| formula | symmetry | case | theory | remark | result | experiment |
|---|---|---|---|---|---|---|
| CsCrICl2 | P4_2/mcm, #132 | - | r2SCAN+U | - | maximum atomic magnetic moment μ_max 3.59 μB; magnetisation μ0M 0.00 T; min(E_non-FM) − EFM -11 meV per magnetic atom | - |
| K2NaGaH6 | Fm-3m, #225 | - | hybrid DFT (HSE06) | - | calculated Eg (direct) 2.50 eV | - |
| LiTlS2 | I-42d | - | r2SCANh | - | calculated Eg (direct) 2.18 eV; calculated energy gap including spin-orbit interaction 2.18 eV; crystallographic density Dx 4.85 g/cm³; ΔE vs. competing phases -32 meV per atom | - |
| Th3Ru2PtAl3 | P-62m | - | DFT (r2SCAN) | - | volume per atom 20.5 Å³ per atom | - |
| RbCoO2 | I-42d, #122 | - | r2SCAN+U | - | maximum atomic magnetic moment μ_max 2.73 μB; magnetisation μ0M 0.00 T | - |
| KAg4VO4 | F-43m, #216 | - | r2SCAN+rVV10 | - | volume per atom 16.5 Å³ per atom | - |
| MnPdP | P4/nmm | - | r2SCAN+rVV10 | - | maximum atomic magnetic moment μ_max 2.15 μB; magnetisation μ0M 0.59 T; unsigned degree of spin polarisation at EF 38 %; min(E_non-FM) − EFM 9 meV per magnetic atom | - |
| manganese trichloride | C2/c, #15 | - | r2SCAN+U+rVV10 | - | volume per atom 21.5 Å³ per atom | - |
| hexagonal CsMgCl3 | P63/mmc | - | r2SCAN0 | - | volume per atom 28.4 Å³ per atom | - |
| Na2CoF6 | P2_1/c, #14 | - | r2SCAN+U | the magnetic order is undecided | magnetization M 0.11 μB/atom | - |
| 2H-WSe2 | P63/mmc | - | rev-vdW-DF2 | - | crystallographic density Dx 9.18 g/cm³; ΔE vs. competing phases -551 meV per atom | density 9.2 g/cm³ (hexagonal, 298 K) |
| GaMo4Se8 | F-43m | - | DFT (r2SCAN) | - | volume per atom 20.7 Å³ per atom | volume 20.20 Å³/atom (100 K, diffraction) |
| DyMn6Al6 | Imm2 | - | DFT (r2SCAN) | - | crystallographic density Dx 5.37 g/cm³; ΔE vs. competing phases 30 meV per atom; electronic density of states at the Fermi level N(EF) 0.48 per eV per atom | - |
| Ga3Se2S | P3m1 | - | DFT (r2SCAN) | - | crystallographic density Dx 4.49 g/cm³; ΔE vs. competing phases 10 meV per atom; cohesive energy 3.47 eV per atom | - |
| VSbO3 | Fddd, #70 | - | the learned potential PET-OMATPES, at its own relaxed structure and not DFT's | - | equilibrium volume predicted by a machine-learned interatomic potential 14.21 Å³ per atom; formation energy ΔEf with structures relaxed and evaluated by a machine-learned interatomic potential -1.847 eV per atom; machine-learned force field energy above the hull of competing phases at MLFF-optimised geometries 192 meV per atom | - |
| PdSCl | C2/m | - | r2SCAN+rVV10 | - | crystallographic density Dx 4.55 g/cm³; ΔE vs. competing phases 18 meV per atom; cohesive energy 3.48 eV per atom | - |
| Mg3Fe2O5 | Cm, #8 | - | r2SCAN+U | - | crystallographic density Dx 4.41 g/cm³; ΔE vs. competing phases 44 meV per atom; electronic density of states at the Fermi level N(EF) 0.11 per eV per atom | - |
| ThRh2B2C | I4/mmm, #139 | - | DFT (r2SCAN) | - | G 72 GPa; Young's modulus E 196 GPa | - |
| cubic perovskite rubidium magnesium fluoride | - | - | DFT (r2SCAN) | - | magnetization M 0.00 μB/atom | - |
| thorium oxytelluride | P4/nmm, #129 | - | DFT (r2SCAN) | - | formation energy -2.90 eV per atom | - |
| Mg3TeSeS | Cc | - | hybrid DFT (HSE06) | - | calculated Eg (direct) 3.60 eV | - |
| CdNiF5 | P-1, #2 | - | r2SCAN+U | - | maximum atomic magnetic moment μ_max 2.20 μB; magnetisation μ0M 0.25 T | - |
| Pb29O50 | Pm, #6 | without spin polarization | r2SCAN+rVV10 | - | G 16.2 GPa; Young's modulus E 41 GPa | - |
| TbPt2Al | R-3m | - | DFT (PBE) | 4f moments left out | magnetization M 0.00 μB/atom | - |
| Cu3ScS3 | R-3 | - | hybrid DFT (HSE06) | - | calculated Eg (direct) 2.33 eV; crystallographic density Dx 4.75 g/cm³; ΔE vs. competing phases 8 meV per atom | Cu3ScS3 (trigonal, P-3): band gap 1.86 eV (thermal gap from conductivity) |
| Be2ScF7 | Pa-3, #205 | - | PBE0 | - | volume per atom 14.8 Å³ per atom | - |
| ZrIrGe | Pnma, #62 | - | DFT (r2SCAN) | - | calculated bandgap 0.00 eV | band gap 0 eV (a metal, no gap) |
| Mn2TaN3 | Cc, #9 | - | DFT (r2SCAN) | - | calculated Eg (direct) 1.62 eV | - |
| Ra2CrTaO6 | Fm-3m, #225 | - | hybrid DFT (HSE06) | - | formation energy -2.81 eV per atom | - |
| LuNbN2 | P6_3/mmc, #194 | - | DFT (r2SCAN) | - | calculated bandgap 0.32 eV | - |
| Pb2CdF6 | Immm | - | DFT (r2SCAN) | - | crystallographic density Dx 7.49 g/cm³; ΔE vs. competing phases 13 meV per atom; cohesive energy 3.85 eV per atom | - |
| L10 CrPt | P4/mmm | - | DFT (PBE) | - | volume per atom 14.6 Å³ per atom | - |